Compound, Space group, System, Functional, Remark, net magnetic moment μ [Bohr magnetons per atom], expt.
MnTl₂Br₄Cl₂, I4/mmm, -, vdW-DF-cx, -, 0.33, -
Mn4GeS8, F-43m, -, r²SCAN+rVV10, -, 1.19, -
MnMoP2, P63/mmc, "(11-20) surface, 6.4 Å film", HSE06, doubtful, 0.94, -
Pt₃Co, I4/mmm, -, HSE06, -, 0.87, Co0.25Pt0.75 (Pm-3m): saturation moment per atom 0.7 μB
SrMnSb2, P4/nmm, "(100) surface, 8.7 Å film", LDA, not the ground state, 0.55, -
nickel(II) molybdate, Cmcm, -, HSE06, -, 0.33, -
Sn₂CeLi, Cmcm, "(001)-oriented surface, t_film = 6.8 Å", PBEsol+SOC, "doubtful: the run may have ended in a false, metastable or unconverged electronic or spin state", 0.11, -
Ni₆Rh₅Co₃Pt₂, Fmm2, -, PBEsol, -, 0.73, -